First-principles data

B2O6SnTi in No. 148 was studied in r2SCAN, where its lattice parameter a equals 4.898 Å, its c lattice constant equals 16.07 Å, its volumetric mass density equals 4.241 g/cm^3, its average nearest-neighbor distance equals 1.548 Å, its shortest B–neighbor distance in the first coordination shell equals 1.374 Å and its maximum distance from B to its first-shell neighbors equals 1.374 Å.
Within PBEsol, Ba2CaSe4Sr in No. 65 is found to have a formation energy per atom of -1.99 eV atom⁻¹.
Hg5SSe3Te in R3m was studied in PBEsol, where its shear modulus (VRH average) equals 14.02 GPa, its polycrystalline Young's modulus (Hill) equals 38.46 GPa, its c11 equals 73.54 GPa, its c12 equals 40.05 GPa, its c13 equals 35.56 GPa and its c33 equals 81.01 GPa.
Within r2SCAN, CuPtTi in No. 129 is found to have a mean atomic volume of 14.5 Å3/atom.
Within PBEsol, zinc-blende HgSe in F-43m is found to have an average lattice thermal conductivity at 300 K of 1.635 W/m-K and an orientation-averaged phonon thermal conductivity at 300 K for isotopically pure material of 1.640 W/m-K. Experimentally, it has a thermal conductivity of 0.01 W/(cm K) (300 K, lattice part).
Within r2SCAN, Al4AsN3 in No. 25 is found to have an average DOS within approximately ±0.2 eV of the Fermi level of 0.101 states/eV per atom.
L12 MnNi3 in Pm-3m (-1.6% biaxial strain in the (001) plane) was studied in HSE06, where its mean atomic volume equals 11.4 Å3/atom. Measurements on unstrained MnNi3 (Pm-3m) find a volume of 11.60 Å³/atom (diffraction).
GeSi in No. 38 (+1.5% shear strain between [100] and [001]) was studied in GFN1-xTB (tight binding), where its calculated E_g^dir equals 0.365 eV.
In3BSbAs3 in R3m was studied in r2SCAN (remark: without LO-TO splitting), where its top zone-centre optical mode equals 590 cm^-1.
CSiTi2 in No. 194 (+1.5% biaxial strain in the (0001) plane) was studied in r2SCAN, where its energy difference ΔE with respect to the unstrained lattice equals 6.033 meV/atom and its average in-plane stress (tensile positive) equals 4.813 GPa.
Within r2SCAN, K2TlBiI4Br2 in P1 (remark: without LO-TO splitting) is found to have a top zone-centre optical mode of 129 cm^-1.
PdRh in No. 164 was studied in rSCAN, where its average DOS within approximately ±0.2 eV of the Fermi level equals 1.886 states/eV per atom and its Fermi velocity averaged over the Fermi surface equals 2.643 10⁵ m/s.
AgAs2Ba2Cu in No. 187 was studied in MS1, where its average DOS within approximately ±0.2 eV of the Fermi level equals 0.066 states/eV per atom.
CaF2N2Sr3 in No. 166 was studied in PBEsol, where its Debye characteristic temperature from elastic data equals 388.4 K.
Mg3HgSe4 in Cmmm was studied in PBE0, where its calculated VBM–CBM gap equals 1.01 eV.
In in I4/mmm (+1% uniaxial strain along [001]) was studied in LDA, where its ab-plane ρ × λ equals 7.725 10⁻¹⁶ Ω m² and its out-of-plane (c-axis) ρλ product equals 7.329 10⁻¹⁶ Ω m².